How well do first-principles methods describe tetragonal spinel CuRh2O4?

Lattice constant a. Calculations give 6.016 Å with r2SCAN. Measurements give 6.177 Å (tetragonally distorted spinel, 300 K, neutron powder diffraction), 6.176 Å (295 K, diffraction) and 6.173 Å (tetragonally distorted spinel, 300 K, powder X-ray diffraction).